Calculated properties

yttrium rhodium hydride YRhH6 [No. 166] | GAM | mean electron effective mass 0.50 m_e
CaMgK2I6 [Pm] | HSE06 hybrid DFT | computed smallest direct gap 3.837 eV
intermetallic CaLaIr2 [No. 225] | HSE12s+SOC | computed band gap 0.00 eV
scandium indium aluminum nitride Sc3In2Al2N7 [No. 166], -1% biaxial strain in the (0001) plane | HSE06 hybrid DFT | lowest optical phonon at the zone centre (negative if imaginary) 78.34 cm⁻¹
RbCl2F [P4/mmm], +1% uniaxial strain along [100] | DFT (PBEsol) | volume 26.7 Å³/atom
ordered W0.5Mo1.5Nb [No. 123] | OFR2 | density of states within about 0.2 eV of the Fermi level 0.517 states/eV per atom
lead silicide Pb5Si3 [No. 8] | r2SCAN meta-GGA | lowest optical phonon at the zone centre (negative if imaginary) 16.90 cm⁻¹
strontium iron manganese silicide SrFeMnSi2 [No. 119] | PBEsol+DMFT | largest lasting moment of a d shell in the paramagnet 1.916 μB | largest instantaneous moment of a d shell 2.574 μB
SrCa2Al [P4/mmm] | DFT (PBEsol) | elastic Debye temperature 257.5 K
intermetallic TaNbMn [No. 74], on the lattice of TaVMn | DFT-LDA | density of states within about 0.2 eV of the Fermi level 1.149 states/eV per atom
intermetallic CoNi5 [No. 189], on the lattice of CoPd5 | r2SCAN meta-GGA (remark: doubtful: the result may have an error that comes from the set-up or the analysis) | lowest optical phonon at the zone centre (negative if imaginary) -493.5 cm⁻¹
cadmium yttrium oxide CdY2O4 [No. 63] | PBEsol+U | computed smallest direct gap 2.728 eV
low quartz (O2Si), -2% biaxial strain in the (0001) plane | HSE06 hybrid DFT | computed smallest direct gap 8.207 eV; vs measured: unstrained O2Si (P42/mnm): optical gap = 8.75 eV (single crystal, 290 K, optical absorption threshold)
HfTiNiW3 [R3m] | HSE06 hybrid DFT | bulk modulus 219 GPa
L12 TiCo3 [Pm-3m], +2.4% biaxial strain in the (110) plane | DFT (PBEsol) | density of states within about 0.2 eV of the Fermi level 1.211 states/eV per atom | mean Fermi velocity 2.309 10⁵ m/s | spin polarisation near the Fermi level -64.69 % | largest spin moment on one atom 1.097 μB | energy relative to the unstrained cell 14.24 meV/atom | mean in-plane stress, positive in tension 8.570 GPa
barium indium gallium telluride BaInGaTe4 [No. 111] | DFT (PBEsol) | elastic constant C13 13.73 GPa | elastic constant C33 54.81 GPa | elastic constant C44 12.35 GPa | Poisson's ratio (Hill average) 0.267 | longitudinal speed of sound in a polycrystal 2.689 km/s | transverse speed of sound in a polycrystal 1.517 km/s